ordered K0.4Na0.6Cl (I4/mmm, #139) | PET-MAD-S 1.6 (machine-learned potential) | formation enthalpy: -2.1 eV per atom
rock-salt SeY (Fm-3m, #225) | PBEsol | bulk elastic modulus: 88 GPa; vs experiment: bulk modulus = 82 GPa (powder, high-pressure energy-dispersive XRD)
Al2GeNi9 (P4/mmm, #123) | PBE (remark: doubtful: it includes the strain energy of another functional's geometry) | formation enthalpy: -0.4 eV per atom
BeInP (P4/nmm, #129), lattice fixed to that of LiBeP | PBE | mean NN distance: 2.306 Å | average distance from the In site to its 9 nearest neighbors: 2.804 Å
ordered Mg0.75Zn0.25O (Cmmm, #65) | PBE | lowest Γ-point phonon frequency excluding acoustic modes (imaginary reported as negative): 142.8 cm-1 | one-third of the trace of the high-frequency dielectric tensor: 3.682
AuHO2 (Pmn21, #31), under an applied pressure of 10 GPa | r2SCAN | cell volume per atom: 9 Å³/atom
Ge7Si5 (Cm, #8) | GLLB-SC (remark: doubtful) | electron effective mass m*: 0.28 m_e
Nb2S5 (C2/m, #12) | PBE | cell volume per atom: 31 Å³/atom
GaNbO4 (P2/m, #10) | PBE+D3(BJ) | cell volume per atom: 13 Å³/atom; vs experiment: GaNbO4 (C2): volume = 12.59 Å³/atom (diffraction)
BrF4P (P4/nmm, #129), lattice fixed to that of PF4I | LDA (remark: doubtful) | hole eff. mass (directional harmonic avg.): 2.763 m_e
AsFeNa (P4/nmm, #129), +2% uniaxial deformation along [001] | PET-OMat-S (machine-learned potential) | lowest Γ-point phonon frequency excluding acoustic modes (imaginary reported as negative): 119.3 cm-1
AgInNi (P3m1, #156), +2% uniaxial deformation along [1-100] | PBEsol | density of states within about 0.2 eV of the Fermi energy: 0.474 states/eV per atom | E(ε) − E(0): 0.476 meV/atom | uniaxial stress σ (positive in tension): 0.276 GPa
In4SSb2Te8 (C2/m, #12) | rVV10 (remark: doubtful) | density of states within about 0.4 eV of the Fermi energy: 0.251 states/eV per atom
C4Mo2SiTi (P3m1, #156), P3m1 ordering, 30% unlike pairs | SevenNet-l3i5 (machine-learned potential) | bulk elastic modulus: 189 GPa
Se5TaV (Pm, #6) | PBE | density: 5.536 g/cm³ | mean NN distance: 2.463 Å | lattice constant a: 4.958 Å | lattice parameter b: 4.706 Å | length of lattice vector c: 8.139 Å | lattice angle β of the conventional cell: 98.15 °
InSe (F-43m, #216) | PBE+D3(BJ) | formation enthalpy: -0.2 eV per atom; vs experiment: InSe (phase not stated): formation enthalpy = -28 kcal/mol (298 K)
CoNiPdRu (Pmmm, #47) | PBE | magnetic moment: 1.0 μB/atom
rock-salt HfN (Fm-3m) | PET-OMAD-S (machine-learned potential) | cell volume per atom: 11 Å³/atom; vs experiment: volume = 11.53 Å³/atom (diffraction)
AsNb (I41md, #109), (001) biaxial strain, ε = -1% | WC | E(ε) − E(0): 3.542 meV/atom | average in-plane stress (tensile positive): -3.166 GPa
O6Pb2SnZr (Pmm2, #25) | PBE | electron effective mass m*: 0.37 m_e
O9SnSr3Ti2 (P4/mmm, #123), -2.4% uniaxial deformation along [001] | PBE (remark: doubtful) | hole eff. mass (directional harmonic avg.): 1.162 m_e
rutile-type O2Zr, (001) biaxial strain, ε = +1.2% | HSE06 | calculated band gap: 5.2 eV; vs experiment: O2Zr (phase not stated): band gap = 5.8 eV (gate oxide)
TaW2 (Fmmm, #69), (001) biaxial strain, ε = +1.5% | PBEsol | cell volume per atom: 16 Å³/atom
ordered MoSe0.25Te1.75 (P3m1, #156), (0001)-plane biaxial strain: +1.5%, cell clamped out of plane | rev-vdW-DF2 | average in-plane stress (tensile positive): 2.305 GPa